Formula & Space group & System & expt. & Functional & Remark & Result \\
\hline
Fe2CoPt2Ir3 & Pmm2 & -3% biaxial strain in the (010) plane, other dimensions held & - & CHGNet 0.3.0 (machine-learned potential) & - & energy relative to the unstrained structure 31.30 meV per atom; ⟨σ$_{∥}$⟩ (tension positive) -13.61 GPa \\
orthorhombic W$_{2}$MoGeSi$_{5}$ & Fmm2 & ε$_{biax}$ = +1.6% in the (001) plane & - & PET-OMAD-S (machine-learned potential) & - & energy relative to the unstrained structure 9.212 meV per atom; ⟨σ$_{∥}$⟩ (tension positive) 6.723 GPa \\
BVO4 & I-4 & +1.6% uniaxial strain along [110] & - & PBEsol & without LO-TO splitting & highest optical phonon frequency at Γ 1089 cm^-1 \\
rhombohedral CrFeCl$_{3}$Br$_{3}$ & R3 & - & - & rev-vdW-DF2 & - & atomic volume 24.5 Å3/atom \\
tetragonal CdZnC$_{4}$N$_{4}$S$_{4}$ & I$\bar{4}$ & ε$_{biax}$ = +2.4% in the (001) plane & unstrained CdZnC4N4S4 (I-4): a = 11.135, c = 4.376 Å (X-ray diffraction) & PBEsol & - & cell parameter a 11.29 angstrom; c-axis length 4.477 angstrom; ρ 2.385 g/cc; average nearest-neighbor distance ⟨d$_{NN}$⟩ 1.460 angstrom; shortest C–X distance (X in the first shell) 1.175 angstrom; distance from carbon to the furthest atom in its first coordination sphere 1.175 angstrom \\
B1 PbS & - & +2.4% strain along [001], no Poisson relaxation & - & r2SCAN & - & lowest zone-center optical phonon frequency (negative if imaginary) -44.88 cm^-1 \\
trigonal CuGaS$_{2}$ & P3m1 & - & - & SevenNet-l3i5 (machine-learned potential) & - & lowest zone-center optical phonon frequency (negative if imaginary) 62.78 cm^-1 \\
cubic CsRbSnI$_{6}$ & F$\bar{4}$3m & - & - & PBEsol & - & cell parameter a 11.51 angstrom; ρ 4.792 g/cc; average nearest-neighbor distance ⟨d$_{NN}$⟩ 3.135 angstrom; shortest Sn–X distance (X in the first shell) 2.868 angstrom; distance from tin to the furthest atom in its first coordination sphere 2.868 angstrom \\
orthorhombic Na$_{3}$TaNb$_{2}$O$_{9}$ & Amm2 & - & - & PBEsol & - & electron effective mass 0.45 m0 \\
beta-NiMn & - & - & - & r2SCAN & - & density of states within about 0.2 eV of the Fermi energy 0.484 states/eV per atom; avg. Fermi velocity v$_{F}$ 4.835 10⁵ m/s; electron spin polarization in an energy window around E$_{F}$ -36.31 %; highest spin magnetic moment among all atomic sites 3.770 μ_B \\
Na5LiS6 & Amm2 & +2.4% biaxial strain in the (010) plane & - & PBEsol & - & cell parameter a 5.321 angstrom; b-axis lattice constant 12.75 angstrom; c-axis length 7.684 angstrom; ρ 2.001 g/cc; average nearest-neighbor distance ⟨d$_{NN}$⟩ 2.497 angstrom; shortest S–X distance (X in the first shell) 2.128 angstrom \\
CsCl-type MnHg & - & - & ordered moment 3.9 μB (for Mn, neutron diffraction) & AM05+SOC & - & density of states within about 0.4 eV of the Fermi energy 0.607 states/eV per atom; highest spin magnetic moment among all atomic sites 3.798 μ_B \\
rock-salt ZnTe & Fm$\bar{3}$m & - & - & PBEsol & - & density of states within about 0.2 eV of the Fermi energy 0.493 states/eV per atom; avg. Fermi velocity v$_{F}$ 6.815 10⁵ m/s \\
hexagonal Ba$_{3}$PbNb$_{2}$O$_{9}$ & P6$_{3}$/mmc & ε$_{biax}$ = -1% in the (0001) plane & - & PBEsol & - & atomic volume 16.4 Å3/atom \\
hexagonal Cr$_{4}$GaAlC$_{2}$ & P$\bar{6}$m2 & - & - & rSCAN & - & density of states within about 0.2 eV of the Fermi energy 0.755 states/eV per atom \\
Mo2S3Se & P3m1 & - & - & GFN1-xTB (tight binding) & doubtful: it relaxed to a cell whose proportions differ from the given one's by over 8%; without LO-TO splitting & highest optical phonon frequency at Γ 398 cm^-1 \\